Computed values

Compound  Symmetry  System  Method  Atomic volume [Å^3/atom]  measured
Tl2Ca6O  Fm-3m, cubic  -  SevenNet-l3i5 (machine-learned potential)  28.3  -
Ca3CoO6  Fm-3m  -  DFT-r2SCAN  12.4  -
BiAgBa  P63/mmc, hexagonal  under biaxial strain of +3% in the (11-20) plane  DFT-PBEsol  33.2  unstrained BiAgBa (P63/mmc): volume = 32.39 Å³/atom (diffraction)
Cu4Ag5  I4/mmm, tetragonal  -  DFT-PBEsol  14.3  -
Nb3ScC2P2  P3m1, trigonal  -  DFT-PBEsol  13.6  -
Ag3PS4  I-42m, tetragonal  -  PET-MAD-S 1.6 (machine-learned potential)  21.8  Ag3PS4 (Pmn21): volume = 21.32 Å³/atom (diffraction)
CrCo2Se4  C2/m  -  DFT-PBEsol  16.0  -
GaAlZn2Y  P2221, orthorhombic  -  PET-OMat-S (machine-learned potential)  18.5  -